DFT results

[DD-RSH-CAM] Li7NbO6 (space group R3), W on Nb's site (remark: The perfect crystal gains by a distortion that a defect or a carrier set off in another calculation, so it is probably unstable at 0 K, and these numbers are for the undistorted form): transition level above valence band (+1/0) = 4.58 eV, transition level below conduction band (+1/0) = 2.69 eV, transition level above valence band (0/-1) = 5.58 eV, transition level below conduction band (0/-1) = 1.69 eV
[r2SCAN meta-GGA] hcp dysprosium(10-11) (space group P6_3/mmc), top layer Dy, then Dy: outer atoms move out from slab middle (Dy) = -0.11 Å
[r2SCAN meta-GGA] C49 titanium disilicide (space group Cmcm): formation energy = -0.5 eV/atom [measured: TiSi2 (Fddd): formation enthalpy = -170 kJ/mol (give or take 0.029, by high-temperature calorimetry)]
[r2SCAN with HSE06 band edges] tetragonal Sn2ZnBeAs4 (space group I-4), Zn_Sn center, on the 2b lattice site at 0, 0, 0.5 (remark: further charges may be stable): transition level above valence band (0/-1) = 0.03 eV, transition level below conduction band (0/-1) = 1.12 eV, transition level above valence band (-1/-2) = 0.10 eV, transition level below conduction band (-1/-2) = 1.05 eV
[r2SCAN with HSE06 band edges] 15R-silicon carbide, Si_i center, in the growth regime where the defect forms most readily (remark: further charges may be stable): formation energy with Fermi level at valence band top (charge +4) = 2.53 eV, formation energy with Fermi level at valence band top (charge +3) = 3.96 eV, formation energy with Fermi level at valence band top (charge +2) = 4.92 eV, formation energy with Fermi level at valence band top (charge 0) = 9.79 eV
[r2SCAN with HSE06 band edges] monoclinic ZrCaSi2O7 (space group C2), P_Si center: zero phonon line (hole capture at charge 0) = 5.15 eV, relaxation energy (hole capture at charge 0) = 1.09 eV, mean phonon energy (hole capture at charge 0) = 89 meV, lower bound on the Huang Rhys factor (hole capture at charge 0) = 12.2, classical barrier to nonradiative capture (hole capture at charge 0) = 3.79 eV, emission peak if radiative (hole capture at charge 0) = 4.06 eV
[HSE06 hybrid DFT] tetragonal TlLiS (space group P4/nmm), Tl_Li center: transition level above valence band (+2/0) = 1.17 eV, transition level below conduction band (+2/0) = 0.34 eV
[r2SCAN meta-GGA] orthorhombic RhGdSi(100) (space group Pnma), top layer a half-occupied layer of Gd, then a half-occupied layer of Gd and Rh: outer atoms move out from slab middle (Gd) = -0.26 Å
[r2SCAN meta-GGA] monoclinic La5B2N6(001) (space group C2/m), top layer a half-occupied layer of La, then N and La: work function = 1.3 eV
[r2SCAN+U] triclinic Na2Ni(SeO4)2·2H2O(01-2) (space group P-1), top layer H, then H, 2 O and Na: moment within spheres of topmost atoms (Ni) = 1.72 μB
[r2SCAN meta-GGA] tetragonal Al8Cu4Er(100) (space group I4/mmm), top layer a half-occupied layer of Al, then Al and 4 Cu and, on the other side, top layer a half-occupied layer of Al, then ErAl4: mean surface energy = 1.19 J/m², mean tensile surface stress averaged over directions = 2.4 N/m
[r2SCAN meta-GGA] BaTiO3 (space group C2221), (001) surface, ending in BaO2 (out of BaO3) over Ti, from the bulk band edges: electron affinity = 2.2 eV [measured: BaTiO3 (phase not stated): electron affinity = 3.82 eV (conduction band minimum relative to vacuum)]
[r2SCAN meta-GGA] monoclinic Ga2Cu2TeS3(001) (space group C2), top layer Cu, then Te, from the bulk band edges: electron affinity = 3.9 eV
[r2SCAN with HSE06 band edges] orthorhombic Hf2Al2Ca2O9 (space group Pbcn), N_O center, 4c site (0, 0.48, 0.25): unpaired electrons (charge +1) = 2, unpaired electrons (charge 0) = 1, unpaired electrons (charge -1) = 0.00
[r2SCAN meta-GGA] InTi2N MAX phase(0001), top layer a half-occupied layer of In, then Ti: tensile surface stress averaged over directions = 3.2 N/m
[r2SCAN+rVV10] CaSnP (space group P4/nmm), (001) surface, ending in Ca over P: outer atoms move out from slab middle (Ca) = -0.17 Å